How well do first-principles methods describe C3H12CuN2O9S (P-1)?

Volume
- calculated, r2SCAN+rVV10: 8.98 Å³/atom
- experiment: 9.24 Å³/atom (120 K, diffraction)